NTi
functional: LDA
volume per atom: 9 Å³ per atom
measured: volume 9.49 Å³/atom (diffraction)

SrAgGe3 (I4mm)
functional: WC
mean density of states in a window of roughly ±0.2 eV centred on E_F: 0.282 states/eV per atom